Calculated properties

In2SnSe (Amm2)
functional: BEEF-vdW
remark: doubtful: it includes the strain energy of another functional's geometry
formation energy from the elements: -0.2 eV/atom

Mg2ZnS2Se (Cmc21)
functional: PBEsol
V/N: 23 Å3/atom

Ag2CaGeS3Se (P21), on the lattice of SrAg2GeS3Se
functional: r2SCAN
calculated direct band gap: 0.755 eV

Na6BaSb (R-3m)
functional: r2SCAN
V/N: 37 Å3/atom

Zn3Rh4As (I4/mmm)
functional: PET-MAD-S 1.6 (machine-learned potential)
frequency of the lowest Γ-point optical mode (negative values denote imaginary frequencies): 104.1 1/cm

stannite Cu2HgGeS4 (I-42m)
functional: r2SCAN
V/N: 20 Å3/atom
lab value: volume 19.84 Å³/atom (diffraction)

Zn17Y2 (R-3m), +2.4% biaxial strain in the (0001) plane, other dimensions held
functional: r2SCAN
optical reflectivity at a wavelength of 589 nm: 64.00 %
n(589 nm): 4.097
optical constant k at λ = 589 nm: 4.421
n(193 nm): 0.423
optical constant k at λ = 193 nm: 2.094

Ti4AlN3 (P63/mmc), +3% biaxial strain in the (10-10) plane, other dimensions held
functional: MACE-MPA-0 (machine-learned potential)
E_strain: 29.64 meV atom⁻¹
⟨σ∥⟩ (tension positive): 12.68 GPa

HgS (R3m)
functional: PBEsol
V/N: 25 Å3/atom
lab value: HgS (F-43m): volume 25.05 Å³/atom (diffraction)

KNaSrCaBr6 (R3)
functional: HSE06
V/N: 36 Å3/atom

W2Zr5 (R-3m)
functional: PBEsol
remark: doubtful: the cells may differ in a second way, such as a distortion that only some of them made, so their differences needn't come from the stated change
c33: 182.7 GPa
c44: 29.59 GPa

Au3Y2Si (Pmm2), +1.5% biaxial strain in the (100) plane
functional: MS-PBEl
calculated band gap Eg: 0.0 eV

Au4Ti (I4/m), +2% biaxial strain in the (001) plane, other dimensions held
functional: HSEsol
calculated band gap Eg: 0.0 eV

CeCs2Cl6 (Fm-3m)
functional: PBEsol
V/N: 33 Å3/atom
lab value: CeCs2Cl6 (P-3m1): volume 32.48 Å³/atom (diffraction)

CsSbSeTe (R3m)
functional: r2SCAN
V/N: 36 Å3/atom

Mo3Ru2Nb3 (Immm)
functional: PBEsol
remark: without LO-TO splitting
highest-frequency Γ mode without LO–TO splitting: 262 1/cm

Ti2PtPd (Pm)
functional: MACE-MPA-0 (machine-learned potential)
remark: doubtful
frequency of the lowest Γ-point optical mode (negative values denote imaginary frequencies): 73.76 1/cm

TiHf3Se8 (R-3m)
functional: r²SCAN+D3(BJ)
density: 6.742 g/cm3
nearest-neighbor distance averaged over all atoms: 2.613 Å
lattice parameter a: 7.402 Å
cell parameter along the c axis: 18.92 Å
average Ti-site bond length (6 nearest neighbors): 2.585 Å

InCuAg2S4 (C2)
functional: r2SCAN
calculated band gap Eg: 0.0 eV

NbPO5 (P4/nmm)
functional: HSE06
V/N: 12 Å3/atom
lab value: NbPO5 (P4/n): volume 11.97 Å³/atom (298 K, diffraction)

HgAgLiSiS4 (Pc)
functional: r2SCAN
average electron effective mass: 0.29 mₑ

AlMn2CrB4 (Pmmm)
functional: HSE12s
V/N: 8 Å3/atom

Cr2CdGeO6 (R3)
functional: PBEsol
remark: without LO-TO splitting
highest-frequency Γ mode without LO–TO splitting: 631 1/cm

MnCrAs (P4/nmm)
functional: revTPSS
remark: doubtful
density of electronic states g(E) within roughly 0.2 eV on either side of the Fermi level: 0.705 states/eV per atom
degree of spin polarisation around EF: 3.34 %
largest atomic spin magnetic moment: 3.197 μ_B
lab value: MnCrAs (Cu2Sb type, P4/nmm): ordered moment 3.14 μB (for Mn, M(II) site, mainly Mn)